Calculated properties

Within PET-OMat-S (machine-learned potential), ordered Zr0.75Hf0.25O2 [R-3m] (at 10 GPa) is found to have an atomic volume of 10.7 Å³ per atom.
Within GGA-PBE, TiTaSi2 [Pmmm] is found to have an atomic volume of 15.2 Å³ per atom.
Mo3P [I-42m] (-2.4% biaxial strain in the (001) plane) was studied in GGA-PBEsol, where its atomic volume equals 13.9 Å³ per atom. In experiments on unstrained Mo3P (I-42m), the volume is 14.46 Å³/atom (173 K, diffraction).
KPb2AsF2 [P-6m2] (at 2 GPa) was studied in PET-OMat-S (machine-learned potential), where its atomic volume equals 23.2 Å³ per atom.
Within r²SCAN, Pb2HgS2Te [P3m1] is found to have an atomic volume of 31.3 Å³ per atom.
Pb2BiNbO6 [Amm2] was studied in GGA-PBE, where its atomic volume equals 18.3 Å³ per atom.
Within PBE+D3(BJ), ordered Cd0.5Zn0.5Se [R3m] is found to have an atomic volume of 25.4 Å³ per atom.
Sc2BiAlO6 [P-6m2] was studied in GGA-PBEsol, where its atomic volume equals 12.8 Å³ per atom.
Within GGA-PBE, LiO4I [I41/a] is found to have an atomic volume of 14.9 Å³ per atom. In the lab, LiO4I (P21/c) shows a volume of 14.40 Å³/atom (diffraction).
Within r²SCAN, Sr2CuCl4I2 [I4/mmm] (at 1.5 GPa) (remark: doubtful) is found to have an atomic volume of 30.2 Å³ per atom.
Within MACE-MPA-0 (machine-learned potential), rock-salt SiC [Fm-3m] is found to have an atomic volume of 8.5 Å³ per atom. As measured, SiC (51-layer polytype, R3m) has a volume of 10.34 Å³/atom (diffraction).
Within bond-order (force field), Cd2SeTe [R3m] (-2.4% biaxial strain in the (0001) plane) is found to have an atomic volume of 29.8 Å³ per atom.
NiCdO4 [Amm2] was studied in rev-vdW-DF2, where its atomic volume equals 10.7 Å³ per atom.
alpha-lead fluoride [Pnma] was studied in GGA-PBEsol, where its atomic volume equals 15.8 Å³ per atom. Measurements on PbF2 (Pnma) find a volume of 16.01 Å³/atom (diffraction).
Within GGA-PBEsol, AuAgSn8 [C222] (+0.75% biaxial strain in the (001) plane) is found to have an atomic volume of 25.1 Å³ per atom.
Within SevenNet-l3i5+D3(BJ) (machine-learned potential), BiSb3Te6 [R3m] (+1% uniaxial strain along [1-100]) is found to have an atomic volume of 32.0 Å³ per atom.
TaWMoN3 [R3] was studied in GGA-PBEsol, where its atomic volume equals 10.2 Å³ per atom.
MgCd3Zn2Te6 [P3m1] was studied in GGA-PBEsol, where its atomic volume equals 32.0 Å³ per atom.
TiN [P63/mmc] (-1% uniaxial strain along [11-20]) was studied in CHGNet 0.3.0 (machine-learned potential), where its atomic volume equals 9.8 Å³ per atom. As measured, unstrained TiN (Fm-3m) has a volume of 9.49 Å³/atom (diffraction).
Within DFT-LDA, wurtzite lithium chloride (at 3 GPa) is found to have an atomic volume of 17.6 Å³ per atom. Experimentally, LiCl (Fm-3m) at ambient pressure has a volume of 17.00 Å³/atom (diffraction).
ordered Ge0.625Si0.375 [P3m1] (+1.5% biaxial strain in the (0001) plane) was studied in Tersoff (force field), where its atomic volume equals 22.1 Å³ per atom.
ordered Hf0.75Ti0.25Ge [Cmmm] was studied in GGA-PBEsol, where its atomic volume equals 18.7 Å³ per atom.
Within PBE+U, BaAgNi2F7 [Imma] is found to have an atomic volume of 14.7 Å³ per atom.
Within PET-OMat-S (machine-learned potential), NiAs-type manganese mononitride (remark: not the ground state) is found to have an atomic volume of 8.4 Å³ per atom.
Within PET-MAD-S 1.6 (machine-learned potential), rocksalt zirconium nitride (-3% biaxial strain in the (001) plane) is found to have an atomic volume of 11.6 Å³ per atom. Measurements on unstrained ZrN (Fm-3m) find a volume of 11.99 Å³/atom (diffraction).
ScBN2 [P3m1] was studied in GGA-PBE, where its atomic volume equals 10.3 Å³ per atom.
ScTaGa2 [Pmm2] was studied in GGA-PBEsol, where its atomic volume equals 17.7 Å³ per atom.
SiGe2C [P-6m2] was studied in r²SCAN, where its atomic volume equals 16.0 Å³ per atom.
Within GGA-PBEsol, HgZnSTe [P3m1] is found to have an atomic volume of 26.6 Å³ per atom.
CsPbCl2Br [P4/mmm] (-1% uniaxial strain along [100]) was studied in GGA-PBEsol, where its atomic volume equals 37.0 Å³ per atom.
Within GGA-PBE, PdAu3Sn2 [C2/m] is found to have an atomic volume of 21.0 Å³ per atom.
ordered Ba0.5Sr0.5In2Sb2 [P-3m1] was studied in GGA-PBE, where its atomic volume equals 36.0 Å³ per atom.